Simulation summary

Q: What does r²SCAN+rVV10, harmonic give for nitrogen trifluoride [#198]?
A: The lowest zone-centre optical mode frequency calculated with r2SCAN (negative if imaginary) is 22 1/cm, the highest q = 0 phonon frequency from the analytic part of the r2SCAN dynamical matrix is 1051 1/cm, the lowest cell-doubling phonon frequency (r2SCAN, negative if imaginary) is 6 1/cm, the softest unstable phonon frequency calculated with the r2SCAN functional (negative, or 0 if there is none) is 0 1/cm, the ω_max (r2SCAN) is 1056 1/cm and the mean phonon wavenumber at the r²SCAN level is 390 1/cm.

Task: estimate the HSE06 result for α-cristobalite silica [#92].
Answer: average volume per atom 15.1 A^3/atom
As measured, SiO2 (P41212) has a volume of 14.27 Å³/atom (296 K, diffraction).

Q: What does r²SCAN give for CoFe2Ni [#123]?
A: The highest magnetic moment on any atom is 3.11 μ_B, the magnetization is 2.21 T, the magnitude of the spin polarization at the Fermi level is 75 % and the energy by which FM order is favored over the best competing order is 45 meV per magnetic atom.

Q: What does r²SCAN+U give for CrCu3HoO12Ti3 [#148]?
A: The incompressibility is 230 GPa.

Task: estimate the r²SCAN+D4 result for CdCl4O2Tm2 [#115].
Answer: ΔHf -2.77 eV atom⁻¹

Task: estimate the r²SCAN result for B3BeNaO6 [#33].
Answer: ε(0) 5.1

Task: estimate the HSE06 with independent particles, at 589 nm result for aluminum arsenate [#65] (wavelength: 589).
Answer: index of refraction at λ = 589 nm (HSE06, if hν is below the direct bandgap) 1.87 and refractive-index anisotropy Δn at 589 nm from the HSE06 electronic structure (when below the direct energy gap) 0.092

Q: What does HSE06 give for Ge2InTe [#164]?
A: The theoretical band-gap energy is 0.48 eV.